According to MS-B86bl, the (0001) face of PdRh2Mg6 (P-3m1) (thickness t = 16.9 Å) has a calculated band-gap energy of 0.00 eV.
At the r2SCAN+D3(BJ)-ATM level, the (110) face of Sr2OTe (Cmcm) (thickness t = 16.2 Å) shows a surface energy of 0.80 J m-2.
At the PBEsol level, Al5ZnS8 (F-43m) (remark: doubtful) shows a near-Fermi-level density of states (DOS, window half-width ≈ 0.4 eV) of 0.159 states/eV per atom.
According to r2SCAN+SOC, a neutral vacant phosphorus site (site 4 of 8) in Nb5Ta3P8 (Cm) (32 atoms per supercell) has a near-Fermi-level density of states (DOS, window half-width ≈ 0.4 eV) of 0.306 states/eV per atom.
At the PET-OMat-S (machine-learned potential) level, Ga2Ni5Pt2 (C2/m) shows an E_f of -0.28 eV per atom.
According to r2SCAN+SOC, an yttrium dopant on a lanthanum site (next to 6 Te) in La4Te3S (R-3m) (sublattice concentration 1/16) has a near-Fermi-level density of states (DOS, window half-width ≈ 0.4 eV) of 0.606 states/eV per atom.
According to PBEsol, Bi substituting for Hg in MgHg2SSe2 (Cmc21) (1 in 12) (remark: doubtful: it relaxed to a cell whose proportions differ from the given one's by over 8%) has a substitutional energy of 0.83 eV.
According to r2SCAN+SOC, a neutral H interstitial in Pb2SSe (Cm) (36-atom cell, from the pure elements) (remark: doubtful: it includes the strain energy of another functional's geometry) has a ΔEf of 0.88 eV.
At the PBEsol+DMFT level, a palladium dopant on an iron site in tetrataenite (FeNi) (Pd doping level: 12.5%) shows a largest long-lived d-shell local moment in the paramagnetic state of 2.293 Bohr magnetons and a largest equal-time local magnetic moment of any d shell of 2.612 Bohr magnetons.
According to r2SCAN+D3(BJ)+SOC, a sodium dopant on a tin site in 1T-tin diselenide (P-3m1) (sublattice concentration 1/9) (remark: doubtful: it includes the strain energy of another functional's geometry) has a substitutional energy of 1.30 eV.
At the r2SCAN level, Pb5SnO8 (P2/m) shows an average volume per atom of 16.5 Å³ per atom.
According to r2SCAN, Ga2In5P4As3 (Cm) has a calculated widest gap in the density of states around EF of 0.263 eV and a calculated energy of the lowest unoccupied state relative to the highest occupied state of 0.263 eV.
Measurements on ZnS0.4Se0.6 (alloy, F-43m) find a band gap of 2.83 eV (film, optical transmittance). According to LDA, a copper dopant on a zinc site (site 3 of 3) in Zn5S2Se3 (Cm) (sublattice concentration 1/15) has a calculated widest gap in the density of states around EF of 0.994 eV and a calculated energy of the lowest unoccupied state relative to the highest occupied state of 0.000 eV.
At the PBEsol level, RbK2Bi (P-6m2) shows a G_Hill of 5.79 GPa, an aggregate Young's modulus Y (VRH) of 14.81 GPa, a stiffness matrix element C11 of 20.87 GPa, a stiffness matrix element C12 of 9.44 GPa, a stiffness matrix element C13 of 4.04 GPa and a stiffness matrix element C33 of 23.67 GPa.
At the PBEsol level, the (010) surface of Na3ErCl6 (P21/c) (7.3 Å film) shows a magnetization M of 0.30 μB per atom.
According to BEEF-vdW, Y3PAs2 (C2/m) has a calculated band-gap energy of 0.00 eV.